Simulation summary

crystal; space group; system; method; remark; result; measured
CaCoSi2O6; C2/c; uniaxial [010] strain of +2%; PBEsol; -; "largest local spin magnetic moment μ_spin 2.607 μB; strain energy 1.483 meV per atom; uniaxial tensile stress (negative in compression) 2.405 GPa"; unstrained CaCoSi2O6 (C2/c): ordered moment 3.3 μB (for Co, neutron powder diffraction)
monoclinic sodium carbonate; -; -; HSE06@PBE; -; calculated bandgap 5.67 eV; -
Pb2Cd2SnTe5; R3m; -; TPSS; doubtful: it includes the strain energy of another functional's geometry; formation energy from the elements -0.34 eV atom⁻¹; -
WO3; P4/nmm; +2% uniaxial strain along [110]; PBE; without LO-TO splitting; top zone-centre optical mode 985 cm-1; -